First-principles data

When cobalt monoboride (CoB) (Pnma) is calculated with MACE-MPA-0 (machine-learned potential), the volume is 7.8 Å³/atom. Measurements on it find a volume of 7.86 Å³/atom (diffraction). When a (101̄0)-oriented surface of PtCdAl₂ (P3̄m1) (d_slab = 14.2 Å) is calculated with PBE, the density of states within about 0.2 eV of the Fermi level is 0.332 states/eV per atom. When a (001)-oriented surface of CaBi₂ (Cmcm) (d_slab = 6.8 Å) is calculated with PBEsol+D3(BJ), the work function is 3.89 eV. We ran PBE0@PBE on a (110)-oriented surface of zinc blende gallium nitride (F4̄3m) (d_slab = 9.7 Å) and found that its ionization potential is 7.01 eV. As measured, GaN (P63mc) has an ionisation energy of 7.5 eV (p-type; sum of electron affinity and band gap).